Simulation summary

[SevenNet-l3i5 (machine-learned potential)] ZrRhGa (space group P63/mmc): heat of formation = -0.8 eV/atom
[MACE-MPA-0 (machine-learned potential)] Ca2Sb2O7 (space group P21): lowest ω_opt(Γ) (< 0 if imaginary) = 58.95 cm-1
[v2-sregTM] Ca4HfPtO8 (space group P2/m): computed electronic band gap = 1.5 eV
[PET-OMat-S (machine-learned potential)] NpPSe (space group P4/nmm): bulk modulus B = 73 GPa
[DFT (PBEsol)] W (space group Im-3m): mean atomic volume = 16 Å³ per atom; vs experiment: volume = 15.85 Å³/atom (diffraction)
[DFT (r2SCAN)] CuPd2Zr (space group I4/mmm): heat of formation = -0.6 eV/atom
[DFT (r2SCAN)] GeWS2Se2 (space group C2/m): computed electronic band gap = 0.0 eV
[r²SCAN0] C4H9PO4S (space group Pc), +1% strain applied along the [001] axis: computed electronic band gap = 6.4 eV
[hybrid DFT (HSE06)] BiCuCa (space group Pnma): computed electronic band gap = 0.0 eV
[PET-OMat-S+D3(BJ) (machine-learned potential)] W4S6TeSe (space group P1): G_H = 36.77 GPa, Hill-averaged Young's modulus = 90.41 GPa, Poisson's ratio (Hill) = 0.230
[hybrid DFT (HSE06)] Hf2CTe (space group P63/mmc) (remark: doubtful: it includes the strain energy of another functional's geometry): heat of formation = -1.0 eV/atom
[hybrid DFT (HSE06)] CsIH6 (space group R-3m): heat of formation = 0.7 eV/atom
[hybrid DFT (HSE06)] Cu5Ge (space group R32), +0.75% strain applied along the [11-20] axis: density of states N(E) averaged over approximately E_F ± 0.2 eV = 0.228 states/eV per atom, elastic strain energy = 0.218 meV per atom, uniaxial tensile stress (negative in compression) = 0.710 GPa
[r²SCAN+rVV10] Pt2InYO7 (space group Imma): CBM effective mass = 1.80 m_0
[DFT (r2SCAN)] GaNiRu2Zr4 (space group R-3m): lattice parameter a = 4.630 angstrom, lattice constant c = 22.68 angstrom, theoretical density = 8.229 g/cc, nearest-neighbor distance averaged over all atoms = 2.774 angstrom, shortest center-to-vertex distance in the Ga coordination polyhedron = 2.868 angstrom, maximum first-shell bond length around gallium = 3.258 angstrom
[PET-OMAD-S (machine-learned potential)] B2 ScAg (space group Pm-3m) (remark: without LO-TO splitting): highest Γ-point phonon frequency = 171 cm-1